First-principles data

1. 51R-SiC in R3m: r²SCAN+D3(BJ) volume 10.2 Å³/atom; vs measured: volume 10.34 Å³/atom (51-layer polytype, diffraction)
2. Cu in Fm-3m: WC density of states within about 0.2 eV of the Fermi level 0.300 states/eV per atom, mean Fermi velocity 10.87 10⁵ m/s
3. MoTaTi2Se8 in Pmm2, +2.4% biaxial strain in the (010) plane, other dimensions held: LDA density of states within about 0.4 eV of the Fermi level 0.568 states/eV per atom, energy relative to the unstrained cell 14.88 meV/atom, mean in-plane stress, positive in tension 4.669 GPa
4. TaP in P-6m2, on the lattice of MoP: PBEsol density of states at the Fermi level 0.148 states/eV per atom
5. MoHfN2 in P-6, +2% uniaxial strain along [0001]: PBE volume 11.9 Å³/atom
6. L10 PtFe in P4/mmm: r²SCAN density of states within about 0.4 eV of the Fermi level 0.695 states/eV per atom, largest spin moment on one atom 3.250 μB; vs measured: ordered moment 2.8 μB (for Fe, by neutron diffraction, on a bulk sample)
7. NiCdAg3Se4 in P-43m, spins alternating (110) planes: PBE net magnetic moment 0.00 μB/atom
8. Ti2RhRu in P4/mmm: PET-OMat-S (machine-learned potential) lowest optical phonon at the zone centre (negative if imaginary) 125.0 cm⁻¹
9. NbZrPb2O6 in P4/mmm: PBE volume 14.2 Å³/atom
10. SnTiBa2O6 in P4/mmm, -1% biaxial strain in the (001) plane: PBE (remark: doubtful) hole mass (harmonic mean over directions) 1.323 m_e
11. rock salt ThS: rVV10 volume 24.0 Å³/atom; vs measured: volume 22.93 Å³/atom (diffraction)
12. SnSi3C4 in P3m1, +3% biaxial strain in the (0001) plane, other dimensions held: PBEsol energy relative to the unstrained cell 30.47 meV/atom, mean in-plane stress, positive in tension 13.14 GPa
13. Ge2N2O in Cmc21, -0.5% uniaxial strain along [001]: PBEsol calculated band gap 2.68 eV
14. LuNaS2 in R-3m: PBE (remark: without LO-TO splitting) highest zone-center phonon frequency 278 cm-1
15. zinc blende GeC: LDA calculated band gap 1.59 eV
16. Al3Cu4PtRu4 in Cm, +2% biaxial strain in the (001) plane, other dimensions held: PBE net magnetic moment 0.08 μB/atom